{"compound": "ZrNbC₂", "space_group": "P3̄m1, trigonal", "method": "DFT-PBEsol", "volume per atom [Å^3/atom]": 12.5}
{"compound": "SrCd₂As₂", "space_group": "P3̄m1, trigonal", "method": "WC", "volume per atom [Å^3/atom]": 25.0}
{"compound": "barium-I", "system": "under an applied pressure of 1.5 GPa", "method": "DFT-PBEsol", "volume per atom [Å^3/atom]": 50.8, "experiment": "Ba (Im-3m) at ambient pressure: volume = 62.50 Å³/atom (5 K, diffraction)"}
{"compound": "zinc-blende beryllium telluride", "system": "(001) plane strained biaxially by -1.6%", "method": "LAK", "volume per atom [Å^3/atom]": 22.9}
{"compound": "rutile-type PdF2", "space_group": "P42/mnm", "method": "optB88-vdW", "volume per atom [Å^3/atom]": 14.0, "experiment": "volume = 13.87 Å³/atom (diffraction)"}
{"compound": "cubic BAs", "space_group": "F-43m", "method": "DFT-PBE", "volume per atom [Å^3/atom]": 14.0, "experiment": "volume = 13.63 Å³/atom (diffraction)"}
{"compound": "211 MAX phase Nb₂AlC", "system": "under uniaxial strain of +2.4% in the [0001] direction", "method": "PET-OMAD-S (machine-learned potential)", "volume per atom [Å^3/atom]": 14.5}
{"compound": "Au2S", "space_group": "Pn-3m", "method": "DFT-PBEsol", "volume per atom [Å^3/atom]": 23.9, "experiment": "volume = 21.09 Å³/atom (diffraction)"}
{"compound": "delafossite copper indium oxide", "space_group": "R3̄m, rhombohedral", "system": "under an applied pressure of 6 GPa", "method": "PET-OMAD-S (machine-learned potential)", "volume per atom [Å^3/atom]": 13.1, "experiment": "CuInO2 (R-3m) at ambient pressure: volume = 13.60 Å³/atom (diffraction)"}
{"compound": "CsCl-type LiAg", "space_group": "Pm3̄m, cubic", "method": "DFT-PBEsol", "volume per atom [Å^3/atom]": 15.0, "experiment": "volume = 15.90 Å³/atom (diffraction)"}
{"compound": "ZrNbMo₂", "space_group": "Fm3̄m, cubic", "method": "DFT-r2SCAN", "volume per atom [Å^3/atom]": 17.5}
{"compound": "RbYS2", "space_group": "R-3m", "method": "DFT-PBEsol", "volume per atom [Å^3/atom]": 26.4, "experiment": "volume = 26.95 Å³/atom (302 K, diffraction)"}
{"compound": "MoSiAs", "space_group": "P4/nmm", "method": "DFT-r2SCAN", "volume per atom [Å^3/atom]": 15.4}
{"compound": "B2 cobalt aluminide", "system": "(001) plane strained biaxially by -1.5%", "method": "EAM (force field)", "volume per atom [Å^3/atom]": 13.4}
{"compound": "beryllium (Be)", "space_group": "P6₃/mmc, hexagonal", "method": "DFT-PBE", "volume per atom [Å^3/atom]": 7.9, "experiment": "volume = 8.11 Å³/atom (diffraction)"}
{"compound": "ordered Cs₀.₅Rb₀.₅H", "space_group": "P4/mmm, tetragonal", "method": "DFT (LDA)", "volume per atom [Å^3/atom]": 26.5}
{"compound": "Cr3Si-type Nb₃Sb", "system": "under an applied pressure of 3 GPa", "method": "WC", "volume per atom [Å^3/atom]": 17.7, "experiment": "Nb3Sb (Pm-3n) at ambient pressure: volume = 18.24 Å³/atom (diffraction)"}
{"compound": "HfMoTi₂N₄", "space_group": "P4mm, tetragonal", "method": "DFT-PBEsol", "volume per atom [Å^3/atom]": 10.0}
{"compound": "niggliite (PtSn)", "method": "DFT-PBE", "volume per atom [Å^3/atom]": 20.9, "experiment": "volume = 19.78 Å³/atom (diffraction)"}
{"compound": "CaBe₂As₂", "space_group": "P3̄m1, trigonal", "method": "PET-OMAD-S (machine-learned potential)", "volume per atom [Å^3/atom]": 17.3}
{"compound": "fluorite-type LuH2", "space_group": "Fm-3m", "system": "+2.25% biaxial strain in the (001) plane", "method": "PET-MAD-S 1.6 (machine-learned potential)", "volume per atom [Å^3/atom]": 10.7, "experiment": "unstrained LuH2 (Fm-3m): volume = 10.62 Å³/atom (diffraction)"}
{"compound": "L12 Pt₃Cu", "method": "DFT-PBE", "volume per atom [Å^3/atom]": 14.8}
{"compound": "Ru₂PtNi", "space_group": "P6̄m2, hexagonal", "method": "SCAN", "volume per atom [Å^3/atom]": 13.0}
{"compound": "gamma-titanium aluminide", "system": "under uniaxial strain of -0.8% in the [110] direction", "method": "EAM (force field)", "volume per atom [Å^3/atom]": 16.7}